WC gives Fe substituting for Co in NbCoSn (space group I-4m2) (under -1.5% of biaxial strain in the (001) plane, 1 in 8) a highest spin moment of any atom of 0.764 Bohr magnetons.

PBEsol predicts that the (11-20) surface of FePd (space group R-3m) (5.3 Å film) (remark: doubtful: differences from other cells or methods may come from unequal k-meshes, smearings or other settings) has a highest spin moment of any atom of 3.012 Bohr magnetons.

revTPSS gives Ba₂Mn₂OSe₂F₂(100) (space group No. 139) (film 4.2 angstroms in thickness) a highest spin moment of any atom of 4.320 Bohr magnetons.

PBEsol gives a neutral O interstitial in Pb2TiSnO6 (space group I4mm) (30-atom cell) (remark: doubtful) a highest spin moment of any atom of 1.120 Bohr magnetons.

PBE predicts that CrFeO₃ (space group No. 148) has a highest spin moment of any atom of 3.763 Bohr magnetons.

PBEsol gives LiNbO3-type MnTiO₃ a highest spin moment of any atom of 3.763 Bohr magnetons. Measurements on MnTiO3 (R3c) find an ordered moment of 3.9 μB (for Mn, at 2 K, by neutron diffraction).

PBE gives K2NiF4-type Sr₂FeO₄(001) (film 18.7 angstroms in thickness) a highest spin moment of any atom of 2.769 Bohr magnetons.

r2SCAN predicts that a B-for-C substitution in Rb₂PdC₂ (space group No. 164) (-0.75% biaxial strain in the (0001) plane, 1/12 doping) has a highest spin moment of any atom of 0.233 Bohr magnetons.

r2SCAN gives Sc₂FeCoO₆ (space group No. 146) a highest spin moment of any atom of 3.885 Bohr magnetons.

PBE predicts that a N-for-O substitution in ceria (CeO₂) (with 12.5% nitrogen) (remark: doubtful) has a highest spin moment of any atom of 0.458 Bohr magnetons.

PBE gives a P-for-Te substitution (site 4 of 5) in ordered Pb₂ZnSe₀.₅Te₂.₅ (space group No. 6) (with 10% phosphorus) a highest spin moment of any atom of 0.210 Bohr magnetons.

HSE06 gives Y₂Ru₂O₇ (space group No. 227) a highest spin moment of any atom of 1.221 Bohr magnetons. Experimentally, it has an ordered moment of 1.36 μB (cubic pyrochlore, for Ru, neutron powder diffraction).